Simulation summary

optB88-vdW run on Al1 Pd1 Rh1 Ta1 in I4/mmm, no. 139 finished: average volume per atom = 15.0 A^3/atom
HISS run on B1 YN, uniaxial [001] strain of -1.5% finished: calculated smallest valence-to-conduction band gap at the same k-point = 2.046 eV, strain energy per atom = 3.350 meV per atom, longitudinal stress in uniaxial tension (+) or compression (−) = -5.073 GPa [experiment: unstrained YN (Fm-3m): smallest direct gap 1.45 eV (powder, optical absorption edge)]